calcium niobium oxide Ca3NbO4 (Pm-3m, no. 221)
functional: PET-OMat-S (machine-learned potential)
Hill shear modulus: 76.88 GPa
Young's modulus (Voigt–Reuss–Hill average): 185.0 GPa
c11: 231.9 GPa
c12: 40.08 GPa
c44: 66.29 GPa
frequency of the highest optical mode at Γ in the computed cell: 427.7 1/cm

ordered Zr0.5Ti0.5Te2, two-dimensional (2D) nanosheet, in-plane strain: -1.2%, biaxial
functional: GGA-PBEsol
energy difference ΔE with respect to the unstrained lattice: 1.901 meV per atom
mean in-plane 2D stress (positive = tensile): -0.511 N/m

sodium bismuth disulfide (I41/amd, no. 141), +2% biaxial strain parallel to (001)
functional: rVV10
m_e*: 0.16 mₑ

InGe2TaTe8 (Cm, no. 8), uniaxially strained by -0.75% along [010]
functional: rev-vdW-DF2
volume per atom: 30.7 Å³ per atom

ordered WS1.5Se0.5, two-dimensional (2D) nanosheet, uniaxial Δa/a_0 = +2%, with a the shortest lattice vector
functional: r2SCAN meta-GGA
calculated VBM–CBM gap: 1.73 eV

barium aluminum tantalate (P4/mmm, no. 123)
functional: rSCAN
formation energy: -3.25 eV atom⁻¹

PbCd2SSe2 (P-3m1, no. 164), +3.6% biaxial strain parallel to (0001)
functional: PET-MAD-S 1.6 (machine-learned potential)
softest optical mode frequency at q = 0 (negative if unstable): -31.31 1/cm

CuSn2GeO4 (Cm, no. 8)
functional: rev-vdW-DF2
formation energy: -1.03 eV atom⁻¹

ZnAl2SiO6 (P-3m1, no. 164), P = 1.5 GPa
functional: DFT-LDA
m_e*: 0.45 mₑ

B2 CaCd (Pm-3m, no. 221)
functional: GGA-PBEsol
DOS near E_F (about ±0.4 eV): 0.661 states/eV per atom

hafnium titanium molybdenum nitride HfTi2MoN4 (P3m1, no. 156), P = 4.5 GPa
functional: GGA-PBE
volume per atom: 10.1 Å³ per atom

Sn2CGe (P3m1)
functional: SevenNet-0 (machine-learned potential)
remark: doubtful: it relaxed to a cell whose proportions differ from the given one's by over 8%
softest optical mode frequency at q = 0 (negative if unstable): 57.20 1/cm

ScBiFe2O6 (R3)
functional: MACE-MPA-0 (machine-learned potential)
Hill shear modulus: 54.05 GPa
Young's modulus (Voigt–Reuss–Hill average): 142.6 GPa
c11: 237.8 GPa
c12: 123.6 GPa
c13: 80.41 GPa
c33: 169.5 GPa

TlSe-type thallium indium sulfide, strained +4.5% in shear between [001] and [100]
functional: PET-OMAD-S (machine-learned potential)
remark: without LO-TO splitting
top zone-centre optical mode: 329 1/cm

Pb2HfTiO6 (Imm2)
functional: LAK
reciprocal of the direction-averaged inverse hole effective mass: 0.574 mₑ

δ-tantalum(III) nitride (Fm-3m, no. 225)
functional: TPSS
calculated VBM–CBM gap: 0.00 eV
observed: band gap = 0 eV (NaCl type, a metal, no gap)

barium iron tantalate (P4/mmm, no. 123)
functional: PET-OMat-S (machine-learned potential)
remark: not the ground state
c44: 96.46 GPa
Poisson's ratio (Voigt–Reuss–Hill average): 0.235
polycrystalline longitudinal sound velocity: 6.033 km/s
polycrystalline shear wave velocity: 3.550 km/s
Debye temperature from elastic constants: 487.4 K

C11b Hf2Cu, -0.8% biaxial strain parallel to (001)
functional: SevenNet-l3i5 (machine-learned potential)
softest optical mode frequency at q = 0 (negative if unstable): 97.23 1/cm

α-quartz silicon(IV) oxide, -2% biaxial strain parallel to (0001)
functional: PET-OMat-S (machine-learned potential)
volume per atom: 12.9 Å³ per atom
observed: unstrained SiO2 (P3121): volume = 12.62 Å³/atom (diffraction)

thallium manganese trifluoride (Pm-3m, no. 221)
functional: r2SCAN meta-GGA
remark: not the ground state
compression modulus: 78 GPa

Cd2ZnTe3 (Imm2)
functional: HSE06@PBE
calculated VBM–CBM gap: 1.60 eV

ordered Ge0.5Si0.5O2 (F-43m, no. 216), at the lattice parameters of SnSiO4
functional: r2SCAN meta-GGA
m_e*: 0.37 mₑ

In2Al2NAs3 (Pm, no. 6), uniaxially strained by -1.2% along [100]
functional: DFT-LDA
DOS near E_F (about ±0.2 eV): 0.082 states/eV per atom
energy difference ΔE with respect to the unstrained lattice: 0.559 meV per atom
tension-positive uniaxial stress: -0.676 GPa

ordered TaAs0.5P0.5 (Imm2, no. 44), +0.8% biaxial strain parallel to (100)
functional: MACE-MPA-0 (machine-learned potential)
energy difference ΔE with respect to the unstrained lattice: 2.358 meV per atom
average in-plane stress (tensile positive): 2.821 GPa